| formula | symmetry | system | measured | method | remark | result |
|---|---|---|---|---|---|---|
| scandium-doped wurtzite AlN (25% of cation sites) | - | (0001)-oriented film at +2% biaxial strain, single Al36Sc12N48 special quasirandom structure | - | r2SCAN meta-GGA | not checked against measurements | unit-cell dimension a 3.288 angstrom; lattice parameter c 4.902 angstrom |
| magnesium-doped wurtzite ZnO (41.7% of cation sites) | - | relaxed lattice parameters and positions (zero stress), one Zn28Mg20O48 SQS, no configurational averaging | - | HSE06 hybrid DFT | not checked against measurements | unit-cell dimension a 3.258 angstrom; lattice parameter c 5.170 angstrom |
| Hf0.5Zr0.5O2 (Pca2₁) doped with Ti at 9.38% of the cation sublattice | - | relaxed lattice parameters and positions (zero stress), one Zr15Hf14Ti3O64 SQS, no configurational averaging | - | DFT-LDA | not checked against measurements | unit-cell dimension a 5.184 angstrom; cell length b 4.965 angstrom; lattice parameter c 4.993 angstrom |
| rock salt AlN with Dy on 8.33% of the cation sites | - | stress-free, one quasi-random Al44Dy4N48 cell | - | DFT-LDA | not checked against measurements | unit-cell dimension a 4.109 angstrom |
| IrIn3 | P42/mnm | - | a = 6.993, c = 7.191 Å (single crystal, single-crystal XRD) | r2SCAN meta-GGA | - | length of lattice vector a 7.039 angstrom; c 7.262 angstrom |
| erbium-doped wurtzite GaN (50% of cation sites) | - | relaxed lattice parameters and positions (zero stress), one Ga24Er24N48 SQS, no configurational averaging | - | r2SCAN meta-GGA | not checked against measurements | unit-cell dimension a 3.529 angstrom; lattice parameter c 5.256 angstrom |
| planar-constrained hexagonal h-Al0.75Sc0.25N doped with Ti on 18.8% of cation sites and charge-balanced by 6.25% cation vacancies | - | relaxed lattice parameters and positions (zero stress), one Al24Sc12Ti9N48 SQS, no configurational averaging | - | GGA-PBEsol | not checked against measurements | unit-cell dimension a 3.433 angstrom; lattice parameter c 4.274 angstrom |
| wurtzite AlN with In on 16.7% of the cation sites | - | (0001) film at +1% biaxial strain, one quasi-random Al40In8N48 cell | - | r2SCAN+rVV10 | not checked against measurements | unit-cell dimension a 3.204 angstrom; lattice parameter c 5.070 angstrom |
| vacancy-compensated Ge-doped zinc-blende Al0.67Sc0.33N (Ge on 6.25% and vacancies on 2.08% of cation sites) | - | relaxed lattice parameters and positions (zero stress), one Al28Sc16Ge3N48 SQS, no configurational averaging | - | r2SCAN meta-GGA | not checked against measurements | unit-cell dimension a 4.549 angstrom |
| Pd5HgSe | P4/mmm | - | a = 4.013, c = 7.039 Å (powder XRD) | r2SCAN meta-GGA | - | length of lattice vector a 4.041 angstrom; c 7.108 angstrom |
| perovskite SrTiO3 with 1 W for Ti and 1 Sr vacancy in 4 formula units | - | lowest arrangement found, stress-free, space group P1, pseudocubic axes a ≤ b ≤ c | - | DFT-LDA | not checked against measurements | length of lattice vector a 3.818 angstrom; unit-cell dimension b 3.828 angstrom; c 3.896 angstrom; Vf.u. 56.93 Å^3; average cation–anion–cation bond angle between linked octahedra 169.6 deg; max(abs(α − 90°), abs(β − 90°), abs(γ − 90°)) 0.1 deg |
| zinc-blende-type GaN alloyed with Ca and Ti at cation fractions of 25% and 25%, respectively | - | relaxed lattice parameters and positions (zero stress), one Ga24Ca12Ti12N48 SQS, no configurational averaging | - | DFT-LDA | not checked against measurements | unit-cell dimension a 4.649 angstrom |
| zinc- and zirconium-codoped wurtzite AlN, with 25% and 25% of cation sites occupied, respectively | - | relaxed lattice parameters and positions (zero stress), one Al24Zn12Zr12N48 SQS, no configurational averaging | - | HSE06 hybrid DFT | not checked against measurements | unit-cell dimension a 3.295 angstrom; lattice parameter c 5.061 angstrom |
| Be-substituted rocksalt MgO (2 Be_Mg per 16-f.u. cell) | - | one quasi-random cell, (111) film clamped to the lattice of TiN, space group P1, pseudocubic axes a ≤ b ≤ c | - | GGA-PBEsol | not checked against measurements | length of lattice vector a 4.192 angstrom; unit-cell dimension b 4.192 angstrom; c 4.209 angstrom; Vf.u. 18.49 Å^3; max(abs(α − 90°), abs(β − 90°), abs(γ − 90°)) 0.8 deg |
| wurtzite-type Ga0.75Sc0.25N with charge-balanced vacancy concentrations of 2.08% on the cation sublattice and 2.08% on the N sublattice | - | relaxed lattice parameters and positions (zero stress), one Ga35Sc12N47 SQS, no configurational averaging | - | GGA-PBEsol | - | unit-cell dimension a 3.273 angstrom; lattice parameter c 5.213 angstrom |
| Al0.75Sc0.25N:La (12.5 cat%), layered hexagonal structure with the layers fixed flat | - | relaxed lattice parameters and positions (zero stress), one Al30Sc12La6N48 SQS, no configurational averaging | - | r2SCAN meta-GGA | not checked against measurements | unit-cell dimension a 3.565 angstrom; lattice parameter c 4.364 angstrom |
| perovskite (SrTiO3)_8 containing 1 Ti-site Nb and 1 O-site N | - | lowest-energy configuration found, zero stress, space group P1, pseudocubic axes with a ≤ b ≤ c | - | GGA-PBEsol | not checked against measurements | length of lattice vector a 3.889 angstrom; unit-cell dimension b 3.891 angstrom; c 3.956 angstrom; Vf.u. 59.86 Å^3; average cation–anion–cation bond angle between linked octahedra 168.7 deg; max(abs(α − 90°), abs(β − 90°), abs(γ − 90°)) 0.1 deg |
| LiSnS2 | R-3m | - | - | r2SCAN meta-GGA | the lattice has imaginary phonons at 295 K in one or more functionals | lattice parameter a (hexagonal setting) 3.787 angstrom; cell dimension c referred to hexagonal axes 18.795 angstrom |
| zinc blende AlN with Hf on 12.5% of the cation sites and compensating vacancies on 4.17% of the cation sites | - | stress-free, one quasi-random Al40Hf6N48 cell | - | DFT-LDA | not checked against measurements | unit-cell dimension a 4.399 angstrom |
| zinc-blende-type AlN alloyed with Zn and V at cation fractions of 25% and 12.5%, respectively | - | relaxed lattice parameters and positions (zero stress), one Al30Zn12V6N48 SQS, no configurational averaging | - | r2SCAN meta-GGA | not checked against measurements | unit-cell dimension a 4.435 angstrom |
| B3-type AlN with Sc at 16.7% cation-site occupancy | - | relaxed lattice parameters and positions (zero stress), one Al40Sc8N48 SQS, no configurational averaging | - | DFT-LDA | - | unit-cell dimension a 4.419 angstrom |
| rock salt ZnO with Mg on 50% of the cation sites | - | stress-free, one quasi-random Zn24Mg24O48 cell | - | r2SCAN+rVV10 | not checked against measurements | unit-cell dimension a 4.226 angstrom |
| rock-salt AlN co-doped with 8.33 at.% Ca and 8.33 at.% Si (cation basis) | - | relaxed lattice parameters and positions (zero stress), one Al40Ca4Si4N48 SQS, no configurational averaging | - | r2SCAN+rVV10 | not checked against measurements | unit-cell dimension a 4.100 angstrom |
| ZrO2 (polar orthorhombic Pca2₁) doped with Mg on 3.12% of the cation sublattice and charge-balanced by vacancies on 1.56% of O sites | - | relaxed lattice parameters and positions (zero stress), one Zr31MgO63 SQS, no configurational averaging | - | HSE06 hybrid DFT | not checked against measurements | unit-cell dimension a 5.260 angstrom; cell length b 5.056 angstrom; lattice parameter c 5.093 angstrom |